First-principles data

Q: What does r2SCAN give for TiAuZn4 [P6/mmm]?
A: The ab-plane electron-phonon resistivity at room temperature is 29.93 μΩ·cm, the ρ_ph(300 K) along c is 15.85 μΩ·cm, the λ is 0.442 and the average distance an electron travels between collisions at room temperature is 5.388 nm.

As measured, unstrained IrO2 (rutile, P42/mnm) has a resistivity of 28 μΩ cm (single crystal, in the basal plane, 300 K, resistivity) and a resistivity of 49 μΩ cm (single crystal, along c, 300 K, resistivity).
Q: What does r2SCAN give for IrO2 [P42/mnm] (+3% uniaxial deformation along [001])?
A: The ab-plane electron-phonon resistivity at room temperature is 7.659 μΩ·cm, the ρ_ph(300 K) along c is 12.11 μΩ·cm, the λ is 0.163 and the average distance an electron travels between collisions at room temperature is 15.32 nm.

Q: What does r2SCAN give for ZrTa2Mo [P4/mmm]?
A: The ab-plane electron-phonon resistivity at room temperature is 29.41 μΩ·cm, the ρ_ph(300 K) along c is 43.34 μΩ·cm, the λ is 1.041 and the average distance an electron travels between collisions at room temperature is 2.684 nm.

Task: estimate the r2SCAN result for PtRh5 [P-62m].
Answer: ab-plane electron-phonon resistivity at room temperature 16.44 μΩ·cm, ρ_ph(300 K) along c 10.82 μΩ·cm, λ 0.644 and average distance an electron travels between collisions at room temperature 3.507 nm

Q: What does r2SCAN give for Hf4AsSnN2 [P-6m2] (constrained to the Hf4AuSnN2 lattice)?
A: The ab-plane electron-phonon resistivity at room temperature is 24.93 μΩ·cm, the ρ_ph(300 K) along c is 67.07 μΩ·cm, the λ is 0.604 and the average distance an electron travels between collisions at room temperature is 5.472 nm.

Task: estimate the r2SCAN result for TaAgPtPd [I-4m2] (constrained to the TaRhPtPd lattice).
Answer: ab-plane electron-phonon resistivity at room temperature 49.43 μΩ·cm, ρ_ph(300 K) along c 102.3 μΩ·cm, λ 0.915 and average distance an electron travels between collisions at room temperature 3.739 nm

Q: What does PBEsol give for SrPtSb [P-6m2] (remark: doubtful: two programs disagree under PBEsol)?
A: The ab-plane electron-phonon resistivity at room temperature is 20.83 μΩ·cm, the ρ_ph(300 K) along c is 107.2 μΩ·cm and the λ is 0.579.

Task: estimate the r2SCAN result for SrCoGa [P4/nmm] (remark: doubtful).
Answer: ab-plane electron-phonon resistivity at room temperature 66.90 μΩ·cm, ρ_ph(300 K) along c 31.36 μΩ·cm, λ 0.100 and average distance an electron travels between collisions at room temperature 12.47 nm